Simulation summary

Crystal; Symmetry; System; Functional; Remark; Result; experimental value
rutile HfO2; -; -; CHGNet 0.3.0 (machine-learned potential); -; average volume per atom 12.7 Å^3/atom; HfO2 (P21/c): volume = 11.53 Å³/atom (diffraction)
TaNbO5; I4mm; -; WC; -; theoretical direct band gap 1.175 eV; -
TiCoNiSi6; P3m1; at 2.5 GPa; RPBE; -; electronic DOS in a window of about ±0.2 eV centered on the Fermi energy 0.256 states/eV per atom; -
SnSiO4; C2; -0.8% uniaxial strain along [010]; DFT-LDA; -; "energy relative to the unstrained structure 0.060 meV/atom; σ (uniaxial, tension positive) -0.177 GPa"; -
Ru2Br3I3; Amm2; +1.6% biaxial strain in the (100) plane, other dimensions held; DFT (PBE); -; electronic DOS in a window of about ±0.2 eV centered on the Fermi energy 0.797 states/eV per atom; -
Cu2SeSO8; Amm2; -2% biaxial strain in the (001) plane; DFT (PBEsol); -; "highest spin moment of any atom 0.644 μ_B; energy relative to the unstrained structure 4.732 meV/atom; ⟨σ∥⟩ (tension positive) -3.014 GPa"; -
AlVO3; Pm-3m; -; r2SCAN meta-GGA; -; "electronic DOS in a window of about ±0.2 eV centered on the Fermi energy 0.407 states/eV per atom; spin polarisation near the Fermi level 100 %; highest spin moment of any atom 2.083 μ_B"; -
B2 HfCo; Pm-3m; on the lattice of HfRu; DFT (PBEsol); -; "mean nearest-neighbour (NN) spacing 2.774 Å; average Co-site bond length (8 nearest neighbors) 2.774 Å"; -
Zr2NbN3; P-6; -; DFT (PBEsol); -; average volume per atom 12.2 Å^3/atom; -
ScAlO3; Cm; +1.5% biaxial strain in the (100) plane; rigid-ion Morse (force field); -; average volume per atom 11.2 Å^3/atom; unstrained ScAlO3 (Pnma): volume = 9.30 Å³/atom (283 K, diffraction)
NiO; R-3m; +2% biaxial strain in the (11-20) plane; rigid-ion Morse (force field); -; "energy relative to the unstrained structure 8.507 meV/atom; ⟨σ∥⟩ (tension positive) 7.203 GPa"; -
NbRu; P4/mmm; +2.4% uniaxial strain along [110], other dimensions held; DFT (PBEsol); doubtful; energy relative to the unstrained structure 8.138 meV/atom; -
RbCuTiN2; P-4m2; +3% uniaxial strain along [100]; PET-MAD-S 1.6 (machine-learned potential); -; average volume per atom 17.0 Å^3/atom; -
InAlGa2O6; Cm; -; SevenNet-l3i5 (machine-learned potential); -; formation energy -1.98 eV per atom; -
NbTi3O8; C2/m; -; revTPSS; -; net spin moment 0.06 μB per atom; -
GeSi2; Imm2; -; SevenNet-l3i5 (machine-learned potential); -; formation energy 0.01 eV per atom; -